Benchmark for La2Rh5B4 (Fmmm)

Volume
- calculated, the RPA on the volume (on r2SCAN's orbitals): 14.17 Å³/atom
- calculated, PBEsol: 13.93 Å³/atom
- calculated, PET-OMAD-S (machine-learned potential): 13.93 Å³/atom
- calculated, r2SCAN: 14.26 Å³/atom
- calculated, PBE: 14.4 Å³/atom
- calculated, MACE-MPA-0 (machine-learned potential): 14.49 Å³/atom
- experiment: 14.17 Å³/atom (diffraction)